Computed values

GGA-PBEsol predicts that Ag2CdHg3Al2S8 (C2) has a reciprocal of the direction-averaged inverse hole effective mass of 0.249 m_e and an energy of mixing ΔE_mix (reference states: AgCd2AlS4 and AgHg2AlS4, both in space group Ama2) of -1.144 meV atom⁻¹. HSE gives a (010) film of Nb3MoRu2 (about 13 Å thick ({110} on the underlying cubic axes), with Rh for the outermost Ru) an electronic density of states near the Fermi level (within about 0.2 eV) of 0.431 states/eV per atom. rVV10 gives a sheet of PbGeI4 (C2/m) (3 layers) a conduction-band effective mass of 0.24 m_e. GGA-PBEsol gives the Se_{Te} defect in Y10In3Te3 (P-62m) (1 out of 6) an electronic density of states near the Fermi level (within about 0.4 eV) of 0.798 states/eV per atom. EAM (force field) gives the TaMo6(0001) surface (R-3m) (film thickness 19.1 Å) an E_surf of 2.7 J m⁻². r²SCAN gives the Pb_{Pd} defect (site 1 of 2) in Fe5PtPd2Ni2 (P4mm) (25% Pb-doped) an electronic density of states near the Fermi level (within about 0.4 eV) of 0.669 states/eV per atom, a spin polarisation near the Fermi level of -56.20 %, a total spin moment per cell of 34.61 Bohr magnetons and a maximum site-projected spin moment of 3.233 Bohr magnetons. HSE predicts that the B_{C} defect in K2MgC2O6 (R-3m) (1 out of 8) has a substitutional energy of -0.4 eV. HSEsol predicts that a (001) slab of PtCu2 (ca. 11 Å thick, outermost copper exchanged for nickel) has an electronic density of states near the Fermi level (within about 0.2 eV) of 0.269 states/eV per atom, a spin polarisation near the Fermi level of -19.40 % and a maximum site-projected spin moment of 1.049 Bohr magnetons. HSE gives W8Cr (I4/mmm) an electronic density of states near the Fermi level (within about 0.2 eV) of 0.315 states/eV per atom. TM predicts that a 2D slab of Zr3TaSe8 (C2/m) (1 layer thick) has a theoretical band gap of 0.0 eV. BLYP gives the Hg_{Ga} defect in Y2Zn4GaAl3 (P-4m2) (1 out of 4) an electronic density of states near the Fermi level (within about 0.4 eV) of 0.279 states/eV per atom. r2SCAN+SOC gives the Al_{Zn} defect in LaPt4Zn (Cmmm) (1 out of 6) an electronic density of states near the Fermi level (within about 0.4 eV) of 0.416 states/eV per atom. LDA gives a vanadium atom occupying a Si lattice site in Co3Si (P6_3/mmc) (1 out of 6) an electronic density of states near the Fermi level (within about 0.4 eV) of 1.309 states/eV per atom. rev-vdW-DF2 gives the NbW3Mo(010) surface (Fmm2) (film thickness 4.5 Å) (remark: doubtful: it includes the strain energy of another functional's geometry) an E_surf of 3.2 J m⁻². PET-MAD-S 1.6 (machine-learned potential) predicts that Sr substituting for Ba (site 2 of 2) in BaGaGe (P63/mmc) (1 in 12) has a substitutional energy of 0.2 eV. r²SCAN gives the Sn_{Zn} defect in stannite Cu2ZnSiTe4 (I-42m) (1 out of 4) a substitutional energy of 1.8 eV. GGA-PBEsol gives Yb5Si3 (P63/mcm) an elastic stiffness constant C33 of 81.99 GPa, an elastic stiffness constant C44 of 23.71 GPa, a Poisson's ratio from the Hill-averaged bulk and shear moduli of 0.250, a polycrystalline P-wave velocity of 3.366 km/s, a transverse acoustic velocity v_T in polycrystalline form of 1.943 km/s and an elastic Debye temperature θ_D of 222.6 K. PET-OMAD-S (machine-learned potential) predicts that a neutral Te-on-Se antisite (site 1 of 3) in Nb2Se3Te (P-6m2) (36-atom cell, from the pure elements) (remark: doubtful: it includes the strain energy of another functional's geometry) has a defect formation enthalpy ΔH_f of 0.5 eV. LDA gives the Lu_{Sc} defect in ScNi2In (Fm-3m) (1 out of 8) an electronic density of states near the Fermi level (within about 0.4 eV) of 0.678 states/eV per atom. r2SCAN+rVV10 predicts that a neutral Ti vacancy (15-fold site) in Ti10FeSb5 (C2) (32-atom cell, from the pure elements) (remark: doubtful: it includes the strain energy of another functional's geometry) has a defect formation enthalpy ΔH_f of 2.0 eV. r2SCAN+D3(BJ) gives ZrRhCuIn (F-43m) a ΔE_f of -0.5 eV atom⁻¹. HSE gives Ag2Al2SSe3 (C2) an atomic volume of 24 Å³/atom. rMS-RPBEl gives the Hg_{Ag} defect in K2AuAgO4 (Pm) (1 out of 4) a total spin moment per cell of 0.999 Bohr magnetons and a maximum site-projected spin moment of 0.200 Bohr magnetons. HSE predicts that chalcopyrite CuBS2 has a theoretical largest E_g near the Fermi energy of 2.762 eV and a theoretical energy of the lowest unoccupied state relative to the highest occupied state of 2.762 eV. In experiments on CuBS2 (I-42d), the optical gap is 3.61 eV (at an unstated temperature, by diffuse reflectance, on a powder). rSCAN gives the MgSbSe2I(100) surface (C2/m) (film thickness 19.8 Å) (remark: doubtful: it includes the strain energy of another functional's geometry) an E_surf of 0.2 J m⁻². HISS gives the (110) surface of Mg4Ag5Bi (P4/mmm) (7.1 Å film) a theoretical band gap of 0.0 eV. mBEEF gives the iridium sesquisulfide(010) surface (Pbcn) (film thickness 9.0 Å) (remark: doubtful: it includes the strain energy of another functional's geometry) an E_surf of 1.3 J m⁻². HISS predicts that the cuprite copper(I) oxide(311) surface (film thickness 7.6 Å) has a theoretical smallest direct gap of 1.232 eV. In the lab, bulk Cu2O (Pn-3m) shows a band gap of 2.1 eV (298 K). r2SCAN+rVV10 gives the (010) surface of Sc2Ga3AlN6 (Cmmm) (19.2 Å film) a theoretical band gap of 0.8 eV. GGA-PBEsol gives the Cr_{Fe} defect (next to 8 Fe) in Mn7Fe9 (Pm-3m) (1 out of 18) an electronic density of states near the Fermi level (within about 0.4 eV) of 1.286 states/eV per atom, a spin polarisation near the Fermi level of 52.64 %, a total spin moment per cell of 48.76 Bohr magnetons and a maximum site-projected spin moment of 2.203 Bohr magnetons. HISS gives the InGa3N3As(010) surface (Cm) (film thickness 3.5 Å) an ionization energy of 6.3 eV. r2SCAN+SOC predicts that the Mg3PtPd2(101) surface (P4/mmm) (film thickness 11.5 Å) has an electronic density of states near the Fermi level (within about 0.2 eV) of 0.299 states/eV per atom.